r2SCAN+U run on CoF5Sc (#15) finished: mean atoms-in-molecules (AIM) basin volume for Co = 9.8 Å3, mean atoms-in-molecules (AIM) basin volume for Sc = 8.2 Å3, mean atoms-in-molecules (AIM) basin volume for F = 15.3 Å3
r2SCAN+U+rVV10 run on C6H18Mn2O16 (#2) finished: net magnetization = 0.1 μ_B/atom
r2SCAN+U run on BaEr2CoO5 (Pnma) finished: NN Co–O separation = 2.00 angstrom, NN Er–O separation = 2.27 angstrom, NN Ba–O separation = 2.70 angstrom
DFT (r2SCAN) run on C6CoCs2LiN6 (#225) finished: V_zz(Cs) = 0.00 ×10²¹ V/m², V_zz(Li) = 0.00 ×10²¹ V/m², V_zz(Co) = 0.00 ×10²¹ V/m², V_zz(C) = -5.37 ×10²¹ V/m², asymmetry parameter of the electric field gradient at C = 0.00, V_zz(N) = -7.80 ×10²¹ V/m²
DFT (r2SCAN) run on AgIn4 (#87) finished: V_zz(In) = 1.52 ×10²¹ V/m², asymmetry parameter of the electric field gradient at In = 0.47, magnitude of C_Q(In) = 28.3 MHz, highest nuclear quadrupole resonance frequency of indium = 4.63 MHz
r2SCAN shifted to the HSE06 gap run on Y2Ge2O7 (C2/m) finished: refractive index at 6° from [001] at a wavelength of 589 nm = 1.76, b-axis refractive index at 589 nm = 1.79, refractive index at 589 nm nearly parallel to a* = 1.79 [observed: Y2Ge2O7 (P41212): refractive index 1.84]
r2SCAN+U run on Cu2CoCrO4 (P-3m1) finished: splitting between the top valence band and the next same-spin band = 0.00 eV
hybrid DFT (HSE06) run on Ni3VO4(AsO4) (C2/m) finished: computed minimum direct band gap = 3.98 eV
DFT (r2SCAN) run on CeHgO8V2 (#119) finished: Ce 5d orbital occupancy per atom = 1.3, Ce 5d-band center vs. VBM (occupied states) = -2.80 eV, Ce 4f orbital occupancy per atom = 0.8, Ce 4f-band center vs. VBM (occupied states) = -1.42 eV, Hg 5d orbital occupancy per atom = 9.9, Hg 5d-band center vs. VBM (occupied states) = -4.13 eV
r2SCAN+U shifted to the HSE06 gap run on MgFeGe2O6 (C2/c) finished: computed E_onset − E_g = 1.76 eV, energy at which direct absorption first reaches 10 per micrometre = 4.90 eV, α_dir(589 nm) = 0.019 per μm, limiting efficiency of a 0.5-micrometre-thick solar cell based on the direct absorption spectrum = 3.2 %
DFT (r2SCAN) run on Mn2MoSe4 (#1) finished: NN Mn–Se separation = 2.43 angstrom, NN Mo–Se separation = 2.52 angstrom
DFT (r2SCAN) run on Ti6MnIr5 (Cmmm) finished: mean Bader charge on titanium atoms = 1.50 e, mean Bader charge on manganese atoms = -0.49 e, mean Bader charge on iridium atoms = -1.70 e
DFT (r2SCAN) run on SrZn4Zr (#191) finished: bulk modulus B_0 = 65 GPa
DFT (r2SCAN) run on Al6Ca4O12Po (#217) finished: V_zz(Ca) = 2.69 ×10²¹ V/m², asymmetry parameter of the electric field gradient at Ca = 0.00, magnitude of C_Q(Ca) = 2.65 MHz, highest nuclear quadrupole resonance frequency of calcium = 0.568 MHz, V_zz(Al) = 1.14 ×10²¹ V/m², asymmetry parameter of the electric field gradient at Al = 0.00
DFT (r2SCAN) run on Ag3AlBa4 (#25) finished: imaginary part of the dielectric constant due to interband transitions at 3 eV = 6.2, imaginary part of the dielectric constant due to interband transitions at 5 eV = 3.7
DFT (r2SCAN) run on AgMg2Pd9 (#123) finished: formation energy = -0.3 eV atom⁻¹
DFT (r2SCAN) run on Ag2InMgS4 (#82) finished: occupied S 3p band centre relative to E_F = -2.47 eV
DFT (r2SCAN) run on CaNi12 (I4/mmm) finished: local magnetic moment on Ca = -0.07 μB
DFT (r2SCAN) run on AsPdYb (#189) finished: density of states at the Fermi level = 1.82 per eV per atom
DFT (r2SCAN) run on AgGaMo2O8 (#164) finished: pressure coefficient of the band gap dE_g/dP = -58.0 meV/GPa, computed V(dE_g/dV) = 3.70 eV, computed direct-gap volume deformation potential a_V = 3.87 eV, K = 63.7 GPa
r2SCAN+rVV10 run on F3GaH3N (#39) finished: H 1s orbital occupancy per atom = 0.4, H 1s-band center vs. VBM (occupied states) = -4.61 eV, F 2p orbital occupancy per atom = 5.6, F 2p-band center vs. VBM (occupied states) = -1.62 eV
r2SCAN+rVV10 run on Fe2NbS3 (#11) finished: shear modulus μ = 22.1 GPa, modulus of elasticity in tension = 54.9 GPa, Poisson's coefficient ν = 0.24, theoretical density = 4.54 g/cm³, K = 28.1 GPa, elastic anisotropy index Aᵁ = 6.9
DFT (r2SCAN) run on NaSO2 (P2/c) finished: volume = 15 Å3/atom [observed: volume 15.05 Å³/atom (diffraction)]
DFT (r2SCAN) run on CaPt2GeSi (P4/nmm) finished: density of states at the Fermi level = 0.44 per eV per atom
DFT (r2SCAN) run on CCo2Zr8 (#12) finished: mean atoms-in-molecules (AIM) basin volume for Zr = 19.0 Å3, mean atoms-in-molecules (AIM) basin volume for Co = 21.7 Å3, mean atoms-in-molecules (AIM) basin volume for C = 14.9 Å3
r2SCAN+rVV10 run on BiCa3P (#167) finished: magnitude of C_Q(Bi) = 153 MHz, highest nuclear quadrupole resonance frequency of bismuth = 25.5 MHz, V_zz(P) = -0.42 ×10²¹ V/m², asymmetry parameter of the electric field gradient at P = 0.00
r2SCAN shifted to the HSE06 gap run on Mg3Cd(CO3)4 (R32) finished: energy at which direct absorption first reaches 1 per micrometre = 6.22 eV, computed E_onset − E_g = 0.43 eV, energy at which direct absorption first reaches 10 per micrometre = 7.32 eV, α_dir(589 nm) = 0.00 per μm, limiting efficiency of a 0.5-micrometre-thick solar cell based on the direct absorption spectrum = 0.0 %
hybrid DFT (HSE06) run on AlSe (R3m) finished: computed minimum direct band gap = 2.94 eV, computed band gap with SOC = 1.84 eV
DFT (r2SCAN) run on CN4O3Sc8 (#166) finished: mean atoms-in-molecules (AIM) basin volume for Sc = 9.0 Å3, mean atoms-in-molecules (AIM) basin volume for C = 15.9 Å3, mean atoms-in-molecules (AIM) basin volume for O = 12.8 Å3, mean atoms-in-molecules (AIM) basin volume for N = 14.0 Å3
DFT (r2SCAN) run on In4IrPtSc2 (#38) finished: mean ε2 over 800–2500 nm (interband only, no Drude term) = 27
DFT (r2SCAN) run on Al3ZnZr2 (#194) finished: zirconium 4d density of states at the Fermi energy per eV per zirconium atom = 1.17, zinc 3d density of states at the Fermi energy per eV per zinc atom = 0.018, aluminum 3p density of states at the Fermi energy per eV per aluminum atom = 0.13
r2SCAN+rVV10 run on InNaP2S6 (#43) finished: mean atoms-in-molecules (AIM) basin volume for Na = 9.6 Å3, mean atoms-in-molecules (AIM) basin volume for In = 15.0 Å3, mean atoms-in-molecules (AIM) basin volume for P = 10.9 Å3, mean atoms-in-molecules (AIM) basin volume for S = 32.9 Å3